## Mn4Al4Si3Ge in I4mm, spins ferromagnetic
GGA-PBEsol results
formation energy: -0.31 eV/atom

## ZnNi3 in I4/mmm
TM results
remark: doubtful: it includes the strain energy of another functional's geometry
formation energy: -0.13 eV/atom

## Cu$_2$RbCsF$_6$ in I422, no. 97
r²SCAN results
formation energy: -2.30 eV/atom

## Au$_2$Mo in Cmcm, no. 63
PET-OMat-S (machine-learned potential) results
formation energy: 0.22 eV/atom

## CH$_2$N$_4$ in P1, no. 1
SevenNet-0 (machine-learned potential) results
remark: doubtful: it includes the strain energy of another functional's geometry
formation energy: 0.09 eV/atom
experimental value: formation enthalpy = 0.3511 eV/atom (quoted from the NIST WebBook)

## GaIn$_2$NaI$_4$ in P2/m, no. 10
DFT-LDA results
formation energy: -0.83 eV/atom

## SnTaZrS$_6$ in Cm, no. 8
optPBE-vdW results
formation energy: -1.11 eV/atom

## Ge2S3 in R-3
rev-vdW-DF2 results
formation energy: -0.25 eV/atom

## Hf$_2$S$_3$Se in Pm, no. 6
revTPSS results
remark: doubtful: it includes the strain energy of another functional's geometry
formation energy: -1.55 eV/atom

## GaCoInF$_6$ in C2, no. 5
AM05 results
remark: doubtful: it includes the strain energy of another functional's geometry
formation energy: -2.07 eV/atom

## Sn$_4$C$_2$TeSe in P-6m2, no. 187
PBEsol+SOC results
remark: doubtful: it includes the strain energy of another functional's geometry
formation energy: 0.55 eV/atom

## double perovskite MoFePb$_2$O$_6$
r²SCAN results
formation energy: -1.70 eV/atom

## Pd$_4$SrO$_8$ in R-3m, no. 166
GGA-PBEsol results
formation energy: -0.80 eV/atom

## TaMnAu6 in C2/m
BEEF-vdW results
formation energy: 0.01 eV/atom

## In$_2$B$_2$PSb$_3$ in R3m, no. 160
GGA-PBEsol results
formation energy: 0.30 eV/atom

## BiY$_2$S$_2$ in I4/mmm, no. 139
GGA-PBEsol results
formation energy: -1.36 eV/atom